Computed values

| Compound | Symmetry | Case | measured | Functional | Remark | Result |
|---|---|---|---|---|---|---|
| HfZrSeO5 | Pm | -0.5% uniaxial strain along [010] | - | HSE06+D3 | - | calculated bandgap energy 1.9 eV |
| half-Heusler NbIrGe | No. 216 | - | - | DFT (PBEsol) | - | Hill-averaged shear modulus G_H 79.75 GPa; VRH Young's modulus 212.1 GPa; second-order elastic constant C11 286.8 GPa; second-order elastic constant C12 168.3 GPa; second-order elastic constant C44 97.32 GPa |
| Pd₄Ag₂AlZn | No. 123 | - | - | DFT (r2SCAN) | - | ρ 10.15 g cm⁻³; avg. NN distance r_NN 2.648 Å; unit-cell parameter a 4.126 Å; unit-cell parameter c 7.049 Å; average distance from the Al site to its 12 nearest neighbors 2.692 Å |
| Bi3S3Se2 | I4/mmm | - | - | r²SCAN-L | doubtful: it includes the strain energy of another functional's geometry | formation energy -0.1 eV per atom |
| Al4N2PSb | Amm2 | - | - | WC | - | formation energy -0.6 eV per atom |
| GeI₂ | No. 186 | - | - | MS2 | - | electron effective mass m* 0.32 m₀ |
| YbSe | No. 221 | - | YbSe (Fm-3m): volume = 26.09 Å³/atom (diffraction) | MS0 | - | average volume per atom 23 Å^3/atom |
| BeSe | P63/mmc | at 6 GPa | BeSe (zincblende, F-43m) at ambient pressure: smallest direct gap = 5.5 eV (direct gap at zone centre) | GW (G0W0 from r²SCAN) | - | calculated E_g^dir 3.548 eV |
| Sc₂FeGa₄Sn₂ | No. 139 | +1.5% (001) biaxial strain | - | hybrid DFT (HSE06) | - | density of states within about 0.2 eV of the Fermi energy 0.209 states/eV per atom |
| Mg4La4Zn3CdIn4 | P-43m | - | - | GAM | - | formation energy -0.2 eV per atom |
| CaNiO₂ | No. 123 | - | - | PBEsol+DMFT | - | calculated bandgap energy 0.3 eV |
| CaInAlSe4 | I-4 | -2% biaxial strain in the (100) plane | - | OFR2 | - | average volume per atom 27 Å^3/atom |
| Mg₆Co₂Ag | No. 164 | - | - | DFT (PBEsol) | - | lowest zone-center optical phonon frequency (negative if imaginary) 64.41 cm⁻¹ |
| BiPTe3 | R3m | - | - | PET-OMAD-S+D3(BJ) (machine-learned potential) | - | formation energy 0.0 eV per atom |
| Mo₂NbTe₆ | No. 12 | constrained to the Mo₂VTe₆ lattice | - | rev-vdW-DF2 | - | avg. NN distance r_NN 2.742 Å; average distance from the Nb site to its 6 nearest neighbors 2.790 Å |
| Nb₂WMo₄ | No. 42 | ε = +3.6% along [010], all other strain components zero | - | DFT (r2SCAN) | - | avg. NN distance r_NN 2.745 Å; smallest first-neighbour distance of tungsten 2.717 Å; longest W–X distance (X = first-shell neighbor) 3.297 Å |